{"formula": "Al3MoO6", "sg": "R3, No. 146", "xc": "r2SCAN+U", "net moment [μB per atom]": 0.00}
{"formula": "Y3CoIr2Sn3", "sg": "P-62m, No. 189", "xc": "r2SCAN", "net moment [μB per atom]": 0.00}
{"formula": "MnNiAs", "sg": "P4/nmm, No. 129", "xc": "r2SCAN", "net moment [μB per atom]": 0.00}
{"formula": "Mn3Ni4Cu2Al3", "sg": "Immm, No. 71", "xc": "PBE", "net moment [μB per atom]": 0.97}
{"formula": "Fe5Sc3O12", "sg": "P1", "xc": "PBE", "net moment [μB per atom]": 0.75}
{"formula": "MnAu2Zn", "sg": "Fm-3m, No. 225", "xc": "PBE", "net moment [μB per atom]": 1.02, "measured": "MnAu2Zn (B2, Pm-3m): saturation moment per atom 1.15 μB"}
{"formula": "Ti2TcSn", "sg": "P4/mmm, No. 123", "xc": "r2SCAN", "net moment [μB per atom]": 0.00}
{"formula": "LiB3O5", "sg": "P1, No. 1", "xc": "HSE06", "net moment [μB per atom]": 0.00}
{"formula": "YNb2Mo2Fe8", "sg": "P6/mmm, No. 191", "xc": "r2SCAN", "remark": "the magnetic order is undecided", "net moment [μB per atom]": 0.00}
{"formula": "LuCuSe2", "sg": "P-421m", "xc": "r2SCAN+D4", "net moment [μB per atom]": 0.00}
{"formula": "C5H9N3S2", "sg": "P1, No. 1", "xc": "r2SCAN+D4", "net moment [μB per atom]": 0.00}
{"formula": "Mn3Cu3GeAs2", "sg": "P-62m", "xc": "PBE", "net moment [μB per atom]": 0.00}
{"formula": "NaB3C", "sg": "P4/mbm", "xc": "r2SCAN", "net moment [μB per atom]": 0.00}
{"formula": "CoMnSe2", "sg": "R3m, No. 160", "xc": "HSE06+D3", "net moment [μB per atom]": 0.00}
{"formula": "L21 TmPd2In", "xc": "PBE", "remark": "4f moments left out", "net moment [μB per atom]": 0.00}
{"formula": "NaP", "sg": "C2221, No. 20", "xc": "r2SCAN", "net moment [μB per atom]": 0.00}
{"formula": "Na2CuTaSe4", "sg": "I222, No. 23", "xc": "HSE06", "net moment [μB per atom]": 0.00}
{"formula": "GdCu", "sg": "Pm-3m", "xc": "PBE", "net moment [μB per atom]": 0.00}
{"formula": "Cs2NaMoCl6", "sg": "R3, No. 146", "xc": "r2SCAN+U+rVV10", "remark": "the magnetic order is undecided", "net moment [μB per atom]": 0.10}
{"formula": "Na2Mn3F12", "sg": "Cmm2, No. 35", "xc": "r2SCAN+U", "remark": "the magnetic order is undecided", "net moment [μB per atom]": 0.65}
{"formula": "SrCoF6", "sg": "R-3", "xc": "r2SCAN+U", "remark": "the magnetic order is undecided", "net moment [μB per atom]": 0.12}
{"formula": "Lu2Ni14As3", "sg": "R3m, No. 160", "xc": "r2SCAN", "net moment [μB per atom]": 0.00}
{"formula": "RbIrF5", "sg": "P4/mmm", "xc": "r2SCAN", "net moment [μB per atom]": 0.00}
{"formula": "Mn4Rh3Te4", "sg": "P-43m, No. 215", "xc": "r2SCAN", "net moment [μB per atom]": 1.55}
{"formula": "La2MnO4", "sg": "I4/mmm, No. 139", "xc": "r2SCAN+rVV10", "remark": "the magnetic order is undecided", "net moment [μB per atom]": 0.66}
{"formula": "CeNiC2", "sg": "Amm2, No. 38", "xc": "PBE", "net moment [μB per atom]": 0.00}
{"formula": "KVB2O6", "sg": "Cm, No. 8", "xc": "r2SCAN", "net moment [μB per atom]": 0.00}
{"formula": "Mg2MnCrO6", "sg": "R3, No. 146", "xc": "r2SCAN+U", "net moment [μB per atom]": 0.50}
{"formula": "MnScRuO6", "sg": "P312, No. 149", "xc": "r2SCAN", "net moment [μB per atom]": 0.00}
{"formula": "Li4Sn", "sg": "R-3m, No. 166", "xc": "r2SCAN", "net moment [μB per atom]": 0.00}
{"formula": "Heusler Fe2MnAl", "xc": "PBE", "net moment [μB per atom]": 0.00, "measured": "saturation moment per atom 0.33 μB (spontaneous magnetisation)"}
{"formula": "RuOCl2F", "sg": "P42/mnm, No. 136", "xc": "r2SCAN", "net moment [μB per atom]": 0.00}